CuGa5Se8 in P-42m by r2SCAN meta-GGA => ε_∞ (r2SCAN) 7.81; vs measured: electronic permittivity 7 (polycrystal, 295 K, Sellmeier fit to ellipsometric refractive index)
F2OSb4Sr8 in I4/mmm by r2SCAN meta-GGA => ε_∞ (r2SCAN) 6.79
BaN2Th in R-3m by r2SCAN meta-GGA => ε_∞ (r2SCAN) 8.54
MgO3Zr in R3c by r2SCAN meta-GGA => ε_∞ (r2SCAN) 4.02